DFT (r2SCAN) predicts that hexagonal AsBiK$_6$ (P$\bar{6}$m2, #187) ((10$\bar{1}$0) plane strained biaxially by +1%) has a theoretical E$_g$^dir of 0.432 eV.
DFT (PBEsol) predicts that rhombohedral ordered Mg$_{0.2}$Cd$_{0.8}$Te (R3m, #160) has a harmonic mean of the directional hole effective masses of 0.193 m_0.
SevenNet-l3i5 (machine-learned potential) predicts that trigonal IrNi$_2$Si$_4$V$_2$ (P3m1, #156) (+1% strain applied along the [0001] axis) has an average volume per atom of 14.3 A^3/atom.
hybrid DFT (HSE06) predicts that orthorhombic C$_2$Mn$_4$PtV (Immm, #71) has a mean density of states in a window of roughly ±0.2 eV centred on E$_F$ of 0.448 states/eV per atom.
When SrTe (Fm-3m) at ambient pressure is measured, the smallest direct gap is 3.6 eV (optical spectroscopy). DFT (LDA) predicts that CsCl-type strontium telluride (Pm$\bar{3}$m, #221) (at a pressure of 2 GPa) (remark: doubtful: the gap is so narrow that the bands may be crossed or inverted) has a theoretical E$_g$^dir of 0.083 eV.
DFT (r2SCAN) gives monoclinic ordered Cd$_{0.75}$Zn$_{0.25}$S (C2/m, #12) a calculated density of 5.704 g/cm^3, a mean nearest-neighbor separation of 2.612 Å, an a-axis lattice constant of 12.59 Å, a b lattice parameter of 3.796 Å, a unit-cell edge length c of 6.572 Å and a lattice parameter β (conventional cell) of 100.2 deg.
PET-MAD-S 1.6 (machine-learned potential) gives cubic F$_6$SrW (Fm$\bar{3}$m, #225) (starting from the I4/m structure) a heat of formation of -3.12 eV/atom.
SevenNet-0 (machine-learned potential) predicts that monoclinic O$_8$SnSr$_2$Ti$_2$ (C2/m, #12) has a heat of formation of -2.80 eV/atom.